Simulation summary

DFT (PBE) run on ClHNa₂ (C2/m, #12), Se at the Cl position, +0.5% biaxial strain in the (10-10) plane (cubic {211}), 1 in 9 substituted finished: lattice constant a = 6.607 Å, lattice constant b = 3.794 Å, lattice constant c = 6.564 Å, mean distance from the doped site to its 6 nearest neighbours = 2.900 Å, change in volume per atom = 1.491 %
DFT (PBEsol) run on Al₃AsSb₂ (P3m1, #156), Si at the Sb position (site 4 of 4), 25% Si-doped finished: lattice constant a = 4.134 Å, lattice constant c = 21.03 Å, mean distance from the doped site to its 4 nearest neighbours = 2.492 Å, change in volume per atom = -4.368 %
DFT (PBEsol) run on As₄In₅Sb (R3m, #160), Mg at the In position (site 1 of 5), 20% Mg-doped finished: lattice constant a = 4.319 Å, lattice constant c = 54.14 Å, mean distance from the doped site to its 4 nearest neighbours = 2.626 Å, change in volume per atom = -1.166 %
r2SCAN+D3(BJ) run on S₇SeW₄ (P3m1, #156), Cl at the S position (site 7 of 7), 1 of 21 replaced finished: lattice constant a = 3.184 Å, lattice constant c = 24.98 Å, mean distance from the doped site to its 3 nearest neighbours = 2.542 Å, change in volume per atom = 0.085 %
DFT (PBE) run on spinel MgO₄Rh₂, Cu at the Mg position, 1 of 8 replaced finished: lattice constant a = 8.623 Å, mean distance from the doped site to its 4 nearest neighbours = 2.066 Å, change in volume per atom = -0.052 %
DFT (PBEsol) run on zinc metasilicate (C2/m, #12) finished: lattice constant a = 16.28 Å, lattice constant b = 2.872 Å, lattice constant c = 5.396 Å
DFT (r2SCAN) run on BaS₂Sn (P2₁/c, #14) finished: lattice constant a = 6.142 Å, lattice constant b = 12.30 Å, lattice constant c = 6.302 Å, density = 4.494 g/cm³, mean distance to the nearest neighbour = 2.707 Å, β of the conventional cell = 96.49 °; vs experiment: a = 6.092, b = 12.162, c = 6.246 Å (monoclinic, P21/c setting, powder XRD, on the paper's own axes), density = 4.65 g/cm³ (monoclinic, calculated from X-ray cell)
DFT (r2SCAN) run on InAlPSb (P3m1) finished: lattice constant a = 4.218 Å, lattice constant c = 7.076 Å
DFT (PBE) run on InGaBAs3 (P3m1), Sn substituting for As (next to 3 B and 1 Ga), 1 in 12 finished: lattice constant a = 3.942 Å, lattice constant c = 10.01 Å, mean distance from the doped site to its 4 nearest neighbours = 2.491 Å, change in volume per atom = 1.005 %
DFT (PBE) run on Ti2Mo2CN (I-4m2) finished: lattice constant a = 4.237 Å, lattice constant c = 8.527 Å, density = 6.804 g/cm³, mean distance to the nearest neighbour = 2.029 Å, shortest distance between two atoms = 2.005 Å
DFT (PBEsol) run on InN₄Sc₃ (I4/mmm, #139) finished: lattice constant a = 4.508 Å, lattice constant c = 9.056 Å
DFT (PBE) run on Ba₂O₉SrZr₃ (P4/mmm, #123), La at the Ba position, 1 of 4 replaced finished: lattice constant a = 4.205 Å, lattice constant c = 12.64 Å, mean distance from the doped site to its 12 nearest neighbours = 2.931 Å, change in volume per atom = -0.062 %
DFT (PBEsol) run on O₄TiV, free-standing 2D crystal finished: lattice constant a = 2.915 Å, lattice constant b = 5.084 Å, mean distance to the nearest neighbour = 1.940 Å, height between the outermost atoms = 1.948 Å, mean distance from Ti to its 6 nearest neighbours = 1.959 Å
DFT (r2SCAN) run on CN₂Ti₃ (C2/m, #12) finished: lattice constant a = 9.534 Å, lattice constant b = 4.261 Å, lattice constant c = 6.030 Å
DFT (PBE) run on LiGaAsI (R3m), Cd substituting for Li, 14.3% Cd finished: lattice constant a = 4.180 Å, lattice constant c = 22.68 Å, mean distance from the doped site to its 4 nearest neighbours = 2.834 Å, change in volume per atom = 3.099 %
DFT (PBE) run on MoSi₆W₂ (Fmmm, #69) finished: lattice constant a = 4.558 Å, lattice constant b = 7.866 Å, lattice constant c = 13.68 Å
rev-vdW-DF2 run on Mo2SeTe3 (P3m1), Bi substituting for Te (site 1 of 3), 1 in 12 finished: lattice constant a = 3.470 Å, lattice constant c = 13.80 Å, mean distance from the doped site to its 3 nearest neighbours = 2.874 Å, change in volume per atom = -0.203 %
PBE+D3(BJ) run on antimony selenoiodide (Pnma, #62), P at the Se position, 1 of 8 replaced finished: lattice constant a = 8.640 Å, lattice constant b = 4.068 Å, lattice constant c = 10.39 Å, mean distance from the doped site to its 3 nearest neighbours = 2.623 Å, change in volume per atom = -1.052 %
PBE+D3(BJ) run on MoS₄Ta (P-6m2, #187), Y at the Ta position, 1 of 4 replaced finished: lattice constant a = 3.285 Å, lattice constant c = 12.01 Å, mean distance from the doped site to its 6 nearest neighbours = 2.595 Å, change in volume per atom = 3.698 %
DFT (PBE) run on wurtzite aluminium phosphide finished: lattice constant a = 3.890 Å, lattice constant c = 6.386 Å, density = 2.300 g/cm³, mean distance to the nearest neighbour = 2.384 Å, mean distance from P to its 4 nearest neighbours = 2.386 Å; vs experiment: AlP (F-43m): density = 2.41 g/cm³
DFT (PBE) run on hexagonal GST124 (R-3m, #166) finished: lattice constant a = 4.324 Å, lattice constant c = 39.37 Å, density = 6.460 g/cm³, mean distance to the nearest neighbour = 3.022 Å, shortest distance between two atoms = 2.987 Å; vs experiment: a = 4.252, c = 41.13 Å (21-layer polytype, powder, X-ray diffraction), density = 6.467 g/cm³ (stable, layered, calculated from lattice parameters)
DFT (PBEsol) run on Si₂Sn (F222, #22), (110) biaxial strain, ε∥ = +1.6% finished: lattice constant a = 5.713 Å, lattice constant b = 5.892 Å, lattice constant c = 17.71 Å
DFT (PBEsol) run on C₂SiW (P6₃mc, #186) finished: lattice constant a = 3.083 Å, lattice constant c = 11.21 Å, density = 8.486 g/cm³, mean distance to the nearest neighbour = 1.932 Å, shortest distance between two atoms = 1.872 Å
DFT (PBEsol) run on CoNiPt₂ (Pmmm, #47) finished: lattice constant a = 2.666 Å, lattice constant b = 3.620 Å, lattice constant c = 5.336 Å, density = 16.38 g/cm³, mean distance to the nearest neighbour = 2.613 Å, shortest distance between two atoms = 2.612 Å